Computed values

LaCuO3 [Pnma]; r2SCAN; formation energy from the elements -2.16 eV atom⁻¹
ordered CsSn0.5Si0.5H3 [R3m]; r2SCAN+rVV10; formation energy from the elements -0.17 eV atom⁻¹
GeBr·H2O [Cm]; r2SCAN+rVV10; formation energy from the elements -0.77 eV atom⁻¹
AcCu2Ag3 [P6/mmm]; r2SCAN; formation energy from the elements -0.11 eV atom⁻¹
bismuth sulfide bromide [Pnma]; rev-vdW-DF2; formation energy from the elements -0.56 eV atom⁻¹; vs observed: formation enthalpy -168 kJ/mol (give or take 0.02, at 298 K, from decomposition pressures)
Au4Si [I-42m]; r2SCAN; formation energy from the elements -0.02 eV atom⁻¹
trisodium borate [Pnnm]; r2SCAN; formation energy from the elements -2.14 eV atom⁻¹
Os3GaSiP [P212121]; r2SCAN; formation energy from the elements -0.21 eV atom⁻¹
Ba3RuN3 [P63/m]; r2SCAN+rVV10; formation energy from the elements -0.72 eV atom⁻¹
MoZnGa2 [I4/mmm]; r2SCAN; formation energy from the elements -0.16 eV atom⁻¹
LuAgPo2 [P3m1]; HSE06; formation energy from the elements -0.77 eV atom⁻¹
ytterbium thioaluminate [Cccm]; r2SCAN; formation energy from the elements -1.59 eV atom⁻¹